| compound | space group | system | functional | remark | result | experimental value |
|---|---|---|---|---|---|---|
| lead(II) metasilicate | Pm-3m, No. 221 | +4.5% [001]/[110] shear strain | PBEsol | - | average nearest-neighbor distance 2.001 Å; minimum first-shell distance around O 1.856 Å; d_max from O to its first coordination shell 1.856 Å | - |
| TeMoO6 | P4mm | on the lattice of WMoO6 | PBEsol | - | average nearest-neighbor distance 1.851 Å; ⟨d⟩ from the Te site to its 5 NNs 1.910 Å | - |
| Ru4Pt | P-3m1, No. 164 | - | LDA | - | electronic density of states near the Fermi level (within about 0.2 eV) 0.983 states/eV per atom | - |
| WReTe4 | - | ultrathin sheet | r2SCAN | - | vacuum work function 4.43 eV | - |
| HfTiVN3 | P3m1 | +1.6% biaxial strain in the (10-10) plane, other dimensions held | PET-OMat-S (machine-learned potential) | - | energy relative to the unstrained structure 8.723 meV atom⁻¹; mean in-plane stress σ∥ (positive = tensile) 8.310 GPa | - |
| rock salt lithium chloride | - | +2% (001) biaxial strain, out-of-plane dimension fixed | PBEsol | without LO-TO splitting | highest optical phonon frequency at Γ 211 cm⁻¹ | LiCl (Fm-3m): highest zone-centre phonon = 201 cm⁻¹ (film, far-infrared transmission) |
| MnFePtNi5 | Immm, No. 71 | - | SevenNet-0 (machine-learned potential) | without LO-TO splitting | highest optical phonon frequency at Γ 268 cm⁻¹ | - |
| CsTe2O6 | R-3m, No. 166 | - | PBE | - | elastic tensor component C44 62.01 GPa; Poisson's ratio (Voigt–Reuss–Hill average) 0.230; longitudinal wave speed cL in a polycrystal 5.871 km s⁻¹; polycrystalline shear wave velocity 3.477 km s⁻¹; Debye temperature from elastic constants 451.3 K | - |
| TaTiC2 | P4/mmm, No. 123 | - | optB88-vdW | - | cell volume per atom 10.7 Å^3/atom | - |
| γ-CuI | F-43m | -0.75% biaxial strain in the (111) plane | PBEsol | - | effective mass of electrons 0.14 m_e | unstrained CuI (F-43m): electron mass = 0.33 m_e |
| β-niobium subnitride | P-31m, No. 162 | -3.6% (0001) biaxial strain, out-of-plane dimension fixed | PET-OMat-S (machine-learned potential) | - | energy relative to the unstrained structure 63.20 meV atom⁻¹; mean in-plane stress σ∥ (positive = tensile) -22.55 GPa | - |
| TiGe | F-43m | - | AM05 | without LO-TO splitting | highest optical phonon frequency at Γ 243 cm⁻¹ | - |
| Ge2N2O | Imm2, No. 44 | uniaxial ε_[010] = +3%, ε⊥ = 0 | PBE+D3 | - | effective mass of electrons 0.33 m_e | - |
| Ge7Sn | R3, No. 146 | - | LDA | - | formation energy 0.12 eV per atom | - |
| BiSbSeTe2 | - | ultrathin sheet, biaxially strained in plane by +4% | rSCAN | - | effective mass of electrons 0.10 m_e | - |
| ZrTi3Si8 | Pmm2, No. 25 | - | PBEsol | - | density 4.373 g/cc; average nearest-neighbor distance 2.507 Å; unit-cell edge length a 3.558 Å; unit cell dimension b 3.581 Å; cell parameter along the c axis 13.70 Å; ⟨d⟩ from the Zr site to its 10 NNs 2.774 Å | - |
| cubic calcium titanium oxide | - | at a pressure of 8 GPa | PET-OMAD-S (machine-learned potential) | - | lowest zone-center optical phonon frequency (negative if imaginary) -108.3 cm⁻¹ | - |
| Bi2Sb | C2/m, No. 12 | ε_[001] = -1%, uniaxial | MACE-MPA-0 (machine-learned potential) | - | energy relative to the unstrained structure 0.138 meV atom⁻¹; applied uniaxial stress (σ > 0 for tension) -0.118 GPa | - |
| GdCo12B6 | R-3m, No. 166 | - | PBE+U | - | total magnetic moment per atom 0.00 μB per atom | saturation moment per atom = 0.0789 μB (SrNi12B6 type, 77 K) |
| thiospinel magnesium thiochromite | - | - | LAK | - | total magnetic moment per atom 0.86 μB per atom | - |
| tetragonal hafnium dioxide | - | - | PBE | without LO-TO splitting | highest optical phonon frequency at Γ 659 cm⁻¹ | HfO2 (monoclinic, P21/c): highest zone-centre phonon = 774 cm⁻¹ (highest Raman-active mode, Raman spectroscopy) |
| HfSi4C5 | P3m1, No. 156 | - | HSE06@PBE | - | calculated direct band gap 1.866 eV | - |
| In2GaAlAs3P | Cm | +2.4% biaxial strain in the (001) plane | PBE0@PBE | - | calculated direct band gap 1.619 eV | - |
| InSc2BN4 | Cm, No. 8 | - | PBEsol | - | lowest zone-center optical phonon frequency (negative if imaginary) -459.6 cm⁻¹ | - |